DFT results

Crystal, Symmetry, Case, observed, Theory, Remark, Highest-frequency Γ mode without LO–TO splitting [cm^-1]
SnSiSSe3, -, "two-dimensional crystal, with the lattice vectors of SnGeSSe3", -, DFT (PBEsol), without LO-TO splitting, 413
CuS, F-43m, -, "CuS (P63/mmc): highest zone-centre phonon = 475 cm⁻¹ (film, Raman spectroscopy)", DFT (PBE), without LO-TO splitting, 266
MnFe, Pm-3m, -, -, DFT (PBE), without LO-TO splitting, 263
AlInAsSb, R3m, with the lattice vectors of InGaAsSb, -, DFT (PBE), without LO-TO splitting, 331
MgCl2, -, "two-dimensional crystal, with the lattice vectors of MgBr2", -, AM05, without LO-TO splitting, 358
wurtzite SiC, -, "(11-20) in-plane biaxial strain of +2%, no out-of-plane cell relaxation", "unstrained SiC (3C (zinc blende), F-43m): highest zone-centre phonon = 797.5 cm⁻¹ (292 K, FTIR reflectance)", MACE-MPA-0 (machine-learned potential), without LO-TO splitting, 788
Al2GaInO6, R3, -, -, DFT (PBE), without LO-TO splitting, 665
gray tin (Sn), -, +0.8% [001] uniaxial strain, "Sn (alpha (diamond cubic), Fd-3m): highest zone-centre phonon = 196.7 cm⁻¹ (film, 300 K, Raman mapping)", PET-OMAD-S (machine-learned potential), without LO-TO splitting, 184